DFT results

Crystal, Space group, Case, Theory, Remark, Result, measured
Mn₄Sb₃Sn, "P-6m2, no. 187", spins parallel, LDA, -, volume 18 Å³/atom, -
BiHf₄Ni₄Sb₃, "Fmm2, no. 42", -, r2SCAN+D3(BJ), -, lattice constant a 6.303 Å; lattice constant b 8.095 Å; lattice constant c 19.53 Å; density 10.15 g/cm³; mean distance to the nearest neighbour 2.564 Å, -
oxygen, "P4₂/mnm, no. 136", at 4.5 GPa, r2SCAN, -, calculated band gap 1.1 eV, -
Se₄Sn₃Te₂Zn₃, "P3m1, no. 156", -, WC, -, calculated band gap 0.0 eV, -
Ta2Ag2C, R-3m, -, HSE06, -, density of states within about 0.2 eV of the Fermi level 0.428 states/eV per atom; shear modulus (Hill average) 38.87 GPa; Young's modulus (Hill average) 107.4 GPa; elastic constant C11 240.0 GPa; elastic constant C12 156.2 GPa; elastic constant C13 96.12 GPa, -
ZrTaSTe3, P3m1, -3% biaxial strain in the (0001) plane, rVV10, -, "density of states within about 0.2 eV of the Fermi level 0.671 states/eV per atom; mean in-plane stress, positive in tension -2.811 GPa", -
ZnSe, Fm-3m, -, LDA, -, volume 18 Å³/atom, ZnSe (F-43m): volume 22.76 Å³/atom (diffraction)
Cs2SeCl2Br4, I4/mmm, -, PBEsol, -, volume 33 Å³/atom, -
Al₅NbTi₂, "I4/mmm, no. 139", +4.5% shear strain between [100] and [001], r2SCAN, -, density of states within about 0.2 eV of the Fermi level 0.574 states/eV per atom; energy relative to the unstrained cell 11.67 meV/atom; shear stress 5.213 GPa, -
delta′-dititanium nitride, -, +1.2% uniaxial strain along [001], PET-MAD-S 1.6 (machine-learned potential), -, volume 13 Å³/atom, unstrained Ti2N (I41/amd): volume 12.58 Å³/atom (diffraction)
Co₂InMn, "Fm-3m, no. 225", -, OFR2, -, net moment 1.1 μB/atom, -
Hg₂In₂MgSr, "P-3m1, no. 164", -, r2SCAN+SOC, -, volume 26 Å³/atom, -
NbTa₃, "Cmcm, no. 63", -, mBEEF, doubtful: it includes the strain energy of another functional's geometry, energy of formation 0.0 eV/atom, -
Co₇W, "Fm-3m, no. 225", -, LDA, -, elastic constant C44 197.8 GPa; largest spin moment on one atom 1.574 μB; magnetocrystalline anisotropy (positive for an easy axis) 0.000 meV/atom; magnetocrystalline anisotropy per volume (positive for an easy axis) 0.000 MJ/m³; orbital moment of the most magnetic element 0.045 μB; Poisson's ratio (Hill average) 0.294, -
Ir5Ni, Amm2, at 4 GPa, r2SCAN, -, volume 14 Å³/atom, -
ScPtSi, I41md, on the lattice of GdPtSi, LDA+U+SOC, -, density of states within about 0.2 eV of the Fermi level 0.698 states/eV per atom, -
Li4H16PN3C4O12, P1, -, HSE06+D3, -, calculated smallest direct gap 7.281 eV, -
Al₂Ge₂H₁₂N₂, "P2₁/c, no. 14", -, LDA, doubtful: it includes the strain energy of another functional's geometry, energy of formation -0.3 eV/atom, -
cubic antiperovskite Ba₃OSn, -, +2.4% biaxial strain in the (110) plane, mBEEF, -, volume 34 Å³/atom, unstrained Ba3OSn (Pm-3m): volume 32.34 Å³/atom (diffraction)
BaIrPb, "P4/nmm, no. 129", at 8 GPa, r2SCAN, doubtful: two programs disagree under PBEsol, extinction coefficient at 193 nm 1.851, -
Co₄Ga₅Rh, "P4/mmm, no. 123", +0.5% uniaxial strain along [001], r2SCAN, doubtful, "energy relative to the unstrained cell 0.070 meV/atom; uniaxial stress, positive in tension 0.458 GPa", -
oxammite (C₂H₁₀N₂O₅), -, -, RS-DDH, -, calculated smallest direct gap 7.526 eV, -
C₃Ge₆Si₅, "Cm, no. 8", +1% uniaxial strain along [001], AM05, -, density of states within about 0.4 eV of the Fermi level 0.076 states/eV per atom, -
Ge₄HfPd₂Ti, "P4mm, no. 99", on the lattice of HfTiNi2Ge4, LDA, -, density of states within about 0.2 eV of the Fermi level 0.522 states/eV per atom, -